Within DFT-PBEsol, La2CoNiO6 (space group R-3) (remark: doubtful) is found to have a spin polarisation near the Fermi level of -56.08 %.
a (100)-oriented Si2CSn surface (space group Fmm2) (9.2 Å slab) was studied in r²SCAN+SOC, where its EA equals 4.2 eV.
Within SCAN+rVV10, Zn3AsPO8 (space group P1) is found to have a reciprocal of the direction-averaged inverse hole effective mass of 2.059 mₑ.
Cs substituting for Ba in Ba2Pd4CuSn3 (space group P-4m2) (1 in 8) was studied in DFT-r2SCAN, where its a-axis lattice constant equals 4.669 Å, its lattice parameter c equals 10.86 Å, its doped-site bond distance d_avg, averaged over the 18 nearest neighbours equals 3.658 Å and its ΔV/V (per-atom volumes) equals 0.671 %.
An Y-on-Ti substitution in TiCoSi (space group P31m) (1/9 substitution) was studied in DFT-HSE06, where its substitution energy equals 1.5 eV.
Within BEEF-vdW, the neutral H interstitial in WPt2Ni2 (space group C2/m) (30-atom cell, chemical potentials of the pure elements) (remark: doubtful: it includes the strain energy of another functional's geometry) is found to have an E_form of 0.6 eV.
Cd substituting for Ga in BaPd3Ga2 (space group P6/mmm) (1 in 12) was studied in DFT-r2SCAN, where its substitution energy equals 0.6 eV.
Within PET-OMat-S (machine-learned potential), SrNi2Zn3 (space group P6/mmm) is found to have a second-order elastic constant C44 of 45.51 GPa, a Hill-averaged Poisson ratio of 0.298, a vL (polycrystal) of 4.375 km s⁻¹, a vt (polycrystal) of 2.346 km s⁻¹ and an elastic Debye temperature θD of 303.9 K.
Within DFT-r2SCAN, a (001)-oriented FeSbSe surface (space group P21/c) (11.3 Å slab) (remark: doubtful) is found to have a largest single-site spin moment (m_max) of 2.831 Bohr magnetons.
A B-on-Si substitution in Sr2SiCN4 (space group C2/m) (1/4 substitution) was studied in DFT-HSE06, where its theoretical HOMO-LUMO energy gap ΔEHL equals 1.461 eV, its cell spin magnetic moment equals 1 Bohr magnetons and its largest single-site spin moment (m_max) equals 0.241 Bohr magnetons.
Within PET-OMat-S (machine-learned potential), the (100) surface of CaPb4S5 (space group Immm) (8.3 Å film) is found to have a γ_surf of 0.4 J/m2.
Na5InS4 (space group P21/m) was studied in r²SCAN+D3(BJ), where its theoretical band-gap energy equals 2.6 eV.
Within mBEEF, orthorhombic copper germanate (space group Pmma) (remark: not the ground state) is found to have a theoretical largest spacing between adjacent energy levels near the Fermi level of 1.122 eV and a theoretical HOMO-LUMO energy gap ΔEHL of 1.122 eV. When it is measured, the optical gap is 3.5 eV (roughly, at an unstated temperature, from the absorption edge).
A neutral La-on-Rh antisite in LaRhPF (space group P4/nmm) (32-atom cell, from the pure elements) was studied in vdW-DF3-opt2 (remark: doubtful: it includes the strain energy of another functional's geometry), where its E_form equals 2.9 eV.
Within HSE12, a (001) film of indium diiodide (InI2) (approximately 11 Å thick) is found to have a theoretical minimum vertical band gap of 2.816 eV.
Within DFT-PBEsol, the (110) surface of Ti5MnRh4 (space group P4/mmm) (6.3 Å film) is found to have a work function Φ of 4.4 eV.